SnSi3C2Ge2 (Pmm2), +2% biaxial strain in the (001) plane; r2SCAN; density of states within about 0.2 eV of the Fermi level: 0.212 states/eV per atom; energy relative to the unstrained cell: 7.621 meV/atom; mean in-plane stress, positive in tension: 3.594 GPa
L12 Pd3Au; PBEsol; density of states within about 0.2 eV of the Fermi level: 1.254 states/eV per atom; mean Fermi velocity: 2.956 10⁵ m/s
MoSiC2 (P63mc), under biaxial strain of +1% in the (10-10) plane; PBEsol; density of states within about 0.2 eV of the Fermi level: 0.361 states/eV per atom; energy relative to the unstrained cell: 3.135 meV/atom; mean in-plane stress, positive in tension: 4.367 GPa
ordered HgTe0.5S0.5 (P4/mmm), cell parameters taken from Pb2TeS; PBE; density of states within about 0.2 eV of the Fermi level: 0.714 states/eV per atom; mean Fermi velocity: 4.547 10⁵ m/s
ordered MoGe0.5Si1.5 (Amm2); PBE (remark: doubtful); density of states within about 0.2 eV of the Fermi level: 0.104 states/eV per atom
Sb2AlP3 (P3m1); r²SCAN+rVV10; density of states within about 0.2 eV of the Fermi level: 0.168 states/eV per atom
Sb2TiAlO6 (Pmm2), cell parameters taken from Sb2TiFeO6; PBEsol; density of states within about 0.2 eV of the Fermi level: 0.212 states/eV per atom; spin polarisation near the Fermi level: 65.10 %; largest spin moment on one atom: 0.546 μB
Li3SeS2 (P4/mmm); LDA; density of states within about 0.2 eV of the Fermi level: 0.314 states/eV per atom
PtNiSi2 (Pmn21), +3% [010] uniaxial strain; vdW-DF-cx; density of states within about 0.2 eV of the Fermi level: 0.299 states/eV per atom; energy relative to the unstrained cell: 5.881 meV/atom; uniaxial stress, positive in tension: 4.134 GPa
PtPdNi2 (C2/m), +1% [100] uniaxial strain; BLYP; density of states within about 0.2 eV of the Fermi level: 1.595 states/eV per atom; mean Fermi velocity: 2.358 10⁵ m/s; spin polarisation near the Fermi level: -75.14 %; largest spin moment on one atom: 0.826 μB; energy relative to the unstrained cell: 1.018 meV/atom; uniaxial stress, positive in tension: 2.073 GPa
ScAgV2O6 (I-42m); PBEsol; density of states within about 0.2 eV of the Fermi level: 0.411 states/eV per atom; spin polarisation near the Fermi level: 73.41 %; largest spin moment on one atom: 0.958 μB
LiAg2Cd (Fm-3m), cell parameters taken from MgAg2Cd; vdW-DF-cx; density of states within about 0.2 eV of the Fermi level: 0.303 states/eV per atom; mean Fermi velocity: 11.77 10⁵ m/s
In4PAsSb2 (R3m), +2% biaxial strain parallel to (0001), zero out-of-plane strain; r²SCAN+rVV10 (remark: doubtful); density of states within about 0.2 eV of the Fermi level: 0.027 states/eV per atom
Ag3NiAl4 (R3); PW91; density of states within about 0.2 eV of the Fermi level: 0.279 states/eV per atom
Heusler MnNi2In, cell parameters taken from MnCu2In; PW91; density of states within about 0.2 eV of the Fermi level: 0.737 states/eV per atom; mean Fermi velocity: 4.528 10⁵ m/s; spin polarisation near the Fermi level: -36.39 %; largest spin moment on one atom: 3.592 μB [experiment: unstrained MnNi2In (Fm-3m): ordered moment 3.7 μB (for Mn, 15 K, XMCD)]
HfNiSi2 (P4/mmm), on the lattice of TiNiSi2; PBEsol; density of states within about 0.2 eV of the Fermi level: 0.379 states/eV per atom; mean Fermi velocity: 5.621 10⁵ m/s; largest spin moment on one atom: 0.000 μB
β-Sn; r2SCAN; density of states within about 0.2 eV of the Fermi level: 0.448 states/eV per atom; mean Fermi velocity: 13.26 10⁵ m/s
C15 CaNi2; r2SCAN; density of states within about 0.2 eV of the Fermi level: 0.880 states/eV per atom
SrCaScGeO6 (F-43m); LAK; density of states within about 0.2 eV of the Fermi level: 0.463 states/eV per atom
HfSi3C2Ge2 (P3m1); PBEsol; density of states within about 0.2 eV of the Fermi level: 0.276 states/eV per atom
ordered Hf0.5Zr0.5 (P-6m2), under biaxial strain of +1.5% in the (0001) plane; PBEsol; density of states within about 0.2 eV of the Fermi level: 0.893 states/eV per atom; energy relative to the unstrained cell: 5.519 meV/atom; mean in-plane stress, positive in tension: 2.581 GPa
PtSeTe (P3m1); r²SCAN+rVV10; density of states within about 0.2 eV of the Fermi level: 0.287 states/eV per atom; mean Fermi velocity: 4.898 10⁵ m/s; shear modulus (Hill average): 34.25 GPa; Young's modulus (Hill average): 85.81 GPa; elastic constant C11: 173.1 GPa; elastic constant C12: 58.36 GPa
TaNbN2 (P3m1); PBE; density of states within about 0.2 eV of the Fermi level: 0.251 states/eV per atom; mean Fermi velocity: 3.506 10⁵ m/s
AlSn (P63/mmc); PBE; density of states within about 0.2 eV of the Fermi level: 0.457 states/eV per atom; mean Fermi velocity: 10.71 10⁵ m/s